DFT results

| Compound | Symmetry | Theory | Result | experiment |
|---|---|---|---|---|
| VCsAs2O7 | C2, #5 | DFT-PBEsol | highest spin magnetic moment among all atomic sites 1.403 Bohr magnetons | - |
| RuLa2LiO6 | P2_1/c, #14 | DFT-PBEsol | highest spin magnetic moment among all atomic sites 1.863 Bohr magnetons; median photon energy of the optical transitions 5.897 eV | ordered moment = 2.2 μB (powder, for Ru, neutron diffraction) |
| MnCa2O3 | Immm, #71 | OFR2 | highest spin magnetic moment among all atomic sites 4.421 Bohr magnetons | - |
| Fe2BaSb4O14 | C2/c, #15 | DFT-HSE06 | highest spin magnetic moment among all atomic sites 4.125 Bohr magnetons | - |